Calculated properties

Within PBEsol, the (10-10) surface of Hf6GaBi2 [P-62m] (13.1 Å film) is found to have a theoretical energy band gap of 0.00 eV.
the Al2 N1 P1 (010) surface [Cm] (film thickness 8.7 Å) was studied in r²SCAN, where its CBM depth below vacuum equals 3.86 eV.
An In-on-Zr substitution (In_Zr) (site 1 of 2) in Hf1 Se2 Te2 Zr1 [P3m1] (1/6 substitution) was studied in r²SCAN+D3(BJ), where its ΔE_sub equals 3.16 eV.
Within PET-OMat-S (machine-learned potential), Al1 Ca2 Si1 [Amm2] is found to have an average volume per atom of 26.0 Å³ per atom.
The (001) surface of KLiO [Cmce] (6.4 Å film) was studied in r²SCAN, where its surface energy γ equals 0.85 J m-2.
In substituting for Hf (site 2 of 2) in a sheet of Hf3Ti2Se10 (1 in 6) was studied in HSE06, where its theoretical widest band gap in the vicinity of the Fermi level equals 0.638 eV and its theoretical ε(lowest unoccupied) − ε(highest occupied) equals 0.000 eV.
Within r²SCAN, Ge substituting for Al (next to 7 Al, 3 Ir and 1 V) in VIr2Al8 [Immm] (1 in 32) is found to have an a-axis lattice constant of 3.974 Å, a lattice constant b of 7.444 Å, a c-axis lattice parameter of 11.11 Å, a mean dopant–neighbour distance over the 11 closest atoms of 2.741 Å and a change in average atomic volume of 0.015 %.
Ag2Co6CuIrAl6 [I4mm] was studied in EV93, where its net magnetic moment μ equals 0.54 μB per atom.
Within HSE06, a neutral missing Nb atom (V_Nb) in Nb4 Si3 Ta1 [C2/c] (32-atom supercell, referenced to the pure elements) (remark: doubtful: it includes the strain energy of another functional's geometry) is found to have a formation energy of 3.75 eV.
Within r²SCAN+rVV10, a neutral Sb-on-In antisite (Sb_In) (site 3 of 3) in Al1 In3 P1 Sb3 [Pmm2] (32-atom host supercell) is found to have a theoretical ε(lowest unoccupied) − ε(highest occupied) of 0.000 eV.
Al2 Se4 Zn1 [Fd-3m] was studied in GAM, where its aggregate compressional wave velocity V_P equals 4.636 km s⁻¹, its transverse acoustic velocity v_T in polycrystalline form equals 2.605 km s⁻¹ and its Debye characteristic temperature from elastic data equals 305.6 K.
the Bi1 Se4 Tl5 (010) surface [C2/m] (film thickness 4.3 Å) was studied in PBEsol, where its CBM depth below vacuum equals 2.89 eV.
Ge1 Pd3 Si2 Ti2 Zr1 [Cm] was studied in SevenNet-l3i5 (machine-learned potential), where its transverse acoustic velocity v_T in polycrystalline form equals 2.301 km s⁻¹ and its Debye characteristic temperature from elastic data equals 295.7 K.
Within HSE06, an In-on-Ge substitution (In_Ge) in Ge1 Na2 O5 Ti1 [P4/nmm] (1/4 substitution) (remark: doubtful: it includes the strain energy of another functional's geometry) is found to have a ΔE_sub of 4.49 eV.
the Al1 C1 N1 Si1 (11-20) surface [P3m1] (film thickness 9.3 Å) was studied in r²SCAN, where its surface energy γ equals 2.65 J m-2.
The (10-10) surface of La6Co2Ni [P-31m] (11.9 Å film) was studied in r²SCAN, where its theoretical energy band gap equals 0.00 eV.
Within r²SCAN, an Au-on-Mg substitution (Au_Mg) in zinc-blende MgTe (1/27 substitution) is found to have a total magnetic moment per cell of 1 Bohr magnetons and a largest atomic spin magnetic moment of 0.184 Bohr magnetons.
Y substituting for Ba in Ba2NiOsO6 [Fm-3m] (1 in 8) was studied in HSE06, where its spin polarisation near the Fermi level equals 99.97 %, its total magnetic moment per cell equals 17 Bohr magnetons and its largest atomic spin magnetic moment equals 1.774 Bohr magnetons.
Within HSE06, a (110) film of Fe1 Pd2 Zn1 (roughly 8 Å in thickness, outermost Zn sites occupied by Ga) is found to have a net magnetic moment μ of 0.90 μB per atom.
The (001) surface of BeTl2GeTe4 [I-42m] (13.1 Å film) was studied in HSEsol, where its CBM depth below vacuum equals 4.37 eV.
A neutral H interstitial in CuAsO4 [I-4] (24-atom cell) was studied in r²SCAN, where its total magnetic moment per cell equals 1 Bohr magnetons and its largest atomic spin magnetic moment equals 0.686 Bohr magnetons.
A Si-on-C substitution (Si_C) (next to 4 Mo and 2 W) in C2 Mo1 W1 [Imm2] (1/16 substitution) was studied in r²SCAN, where its ΔE_sub equals 3.07 eV.
A K-on-Sr substitution (K_Sr) in As1 Bi1 Sr1 [C2/c] (1/10 substitution) was studied in PET-OMat-S (machine-learned potential), where its ΔE_sub equals 1.41 eV.
Within HISS, the (110) surface of RuCoCuAl [F-43m] (6.1 Å film) (remark: doubtful: it includes the strain energy of another functional's geometry) is found to have a surface energy γ of 1.59 J m-2.
Within HSE06, the Hg2 Se3 Zn1 (11-20) surface [P3m1] (film thickness 10.5 Å) is found to have a theoretical min. direct gap of 1.426 eV.
Lu substituting for Y in Mg3La4Y [P4/mmm] (1 in 4) was studied in r²SCAN, where its mean density of states in a window of roughly ±0.4 eV centred on E_F equals 1.145 states/eV per atom.
the Al2 As1 In2 Sb3 (11-20) surface [P3m1] (film thickness 4.4 Å) was studied in HSE06, where its theoretical energy band gap equals 2.17 eV.
Within PBEsol, a neutral missing Zn atom (V_Zn) in Ba1 Sr2 Zn1 [C2/m] (32-atom host supercell) is found to have a mean density of states in a window of roughly ±0.4 eV centred on E_F of 1.054 states/eV per atom.
the Cs1 H1 Se1 (11-20) surface [R3m] (film thickness 14.0 Å) was studied in PBEsol, where its slab thickness d between the centres of the outermost atoms equals 12.03 Å and its shortest nearest-neighbor distance equals 1.484 Å.
As2 Hf1 Mg1 [R-3m] was studied in MS1, where its mean density of states in a window of roughly ±0.2 eV centred on E_F equals 0.173 states/eV per atom and its average band velocity magnitude at E_F equals 5.859 10⁵ m/s.
Within HSE06, Cs2Rh2Se3S [Cm] (remark: doubtful) is found to have an electron effective mass m* of 0.33 m₀.
Ag2 S3 Te1 [Cc] was studied in PBEsol, where its average volume per atom equals 21.8 Å³ per atom. In experiments on Ag2 S3 Te1 (Cc), the volume is 22.90 Å³/atom (diffraction).